{"formula": "ordered Hf0.25Zr0.25Ti0.5Si0.5Ge0.5", "sg": "#6", "case": "-1% (100) biaxial strain", "xc": "r2SCAN meta-GGA", "lattice parameter a [Å]": 6.872, "unit cell dimension b [Å]": 3.721, "unit-cell parameter c [Å]": 10.28, "density ρ [g/cc]": 7.162, "mean nearest-neighbour distance [Å]": 2.559, "minimum first-shell coordination distance d_min of Ti [Å]": 2.564}
{"formula": "LaYIn2O6", "sg": "P3m1", "case": "at 6 GPa", "xc": "DFT (PBEsol)", "calculated energy gap [eV]": 1.63}
{"formula": "wurtzite beryllium oxide", "xc": "revPBE+D3(BJ)", "remark": "doubtful; without LO-TO splitting", "maximum zone-center phonon frequency (no LO-TO splitting) [cm-1]": 1083, "measured": "highest zone-centre phonon 1097 cm⁻¹ (bromellite, Raman)"}
{"formula": "MgZn2O3", "sg": "#156", "case": "-1% (0001) biaxial strain", "xc": "DFT (PBEsol)", "volume [Å^3/atom]": 11.7}
{"formula": "CuIn5O8", "sg": "#216", "case": "uniaxially strained by +0.5% along [001]", "xc": "r2SCAN meta-GGA", "electronic density of states near the Fermi level (within about 0.4 eV) [states/eV per atom]": 0.205, "total energy per atom referenced to zero strain [meV/atom]": 0.093, "uniaxial stress σ (positive in tension) [GPa]": 0.492}
{"formula": "NbWMo5", "sg": "#42", "case": "uniaxially strained by +1.6% along [001]", "xc": "DFT (PBEsol)", "electronic density of states near the Fermi level (within about 0.2 eV) [states/eV per atom]": 0.524, "total energy per atom referenced to zero strain [meV/atom]": 3.472, "uniaxial stress σ (positive in tension) [GPa]": 4.839}
{"formula": "ordered TiNiGe0.5Si1.5", "sg": "#6", "xc": "DFT (PBE)", "lattice parameter a [Å]": 5.911, "unit cell dimension b [Å]": 2.904, "unit-cell parameter c [Å]": 6.576, "density ρ [g/cc]": 5.442, "mean nearest-neighbour distance [Å]": 2.417, "lattice angle β of the conventional cell [degrees]": 90.42}
{"formula": "PbCdSSe", "sg": "#160", "case": "+2% (11-20) biaxial strain", "xc": "DFT (PBEsol)", "volume [Å^3/atom]": 24.4}
{"formula": "Au4InBi", "sg": "#187", "xc": "DFT (PBEsol)", "density ρ [g/cc]": 15.30, "mean nearest-neighbour distance [Å]": 2.827, "lattice parameter a [Å]": 4.901, "unit-cell parameter c [Å]": 5.800, "mean first-shell distance ⟨R⟩ for the Au site [Å]": 3.016}
{"formula": "Cu6Cl5I", "sg": "#65", "xc": "DFT (PBE)", "remark": "doubtful: it includes the strain energy of another functional's geometry", "enthalpy of formation [eV atom⁻¹]": -0.17}
{"formula": "alpha-sodium hydroxide", "sg": "#63", "xc": "DFT (PBE)", "lattice parameter a [Å]": 3.436, "unit-cell parameter c [Å]": 3.421, "density ρ [g/cc]": 1.970, "minimum first-shell coordination distance d_min of Na [Å]": 2.332, "longest Na bond length in the first coordination shell [Å]": 2.446, "measured": "a = 3.404 Å (alpha, orthorhombic, 300 K, Cmcm setting, synchrotron powder X-ray diffraction, on the paper's own axes), density 2.03 g/cm³"}
{"formula": "Bi2S3", "case": "sheet, on the lattice of Bi2Se3", "xc": "HSE06 hybrid DFT", "calculated energy gap [eV]": 1.44}